Q: What does DSH+SOC give for Rb2LuGaCl6 (R-3)?
A: The calculated bandgap is 5.9 eV.

Q: What does r2SCAN+D3(BJ) give for Al2C (P-3m1)?
A: The calculated bandgap is 0.0 eV.

Q: What does optB88-vdW give for Ge2LaMg (P4/mmm) (lattice parameters set to MgLaSn2 values)?
A: The calculated bandgap is 0.0 eV.

Task: estimate the r²SCAN result for CdSSe3Sn3 (R3m).
Answer: calculated bandgap 0.3 eV

Q: What does DFT-LDA give for Al2AsInP2 (I-4m2) (lattice parameters set to InAl2P2Sb values)?
A: The calculated bandgap is 1.2 eV.

Task: estimate the HSE result for Ba2CaO6W (C2/m).
Answer: calculated bandgap 4.3 eV
Experiment gives Ba2CaO6W (I4/m) a band gap of 3.6 eV (powder, diffuse reflectance).

Task: estimate the DD-RSH-CAM result for Hf2TiSiC4 (P3m1).
Answer: calculated bandgap 1.5 eV

Task: estimate the SCAN0 result for AlAs3GaIn (P3m1) (+3% [0001] uniaxial strain).
Answer: calculated bandgap 1.6 eV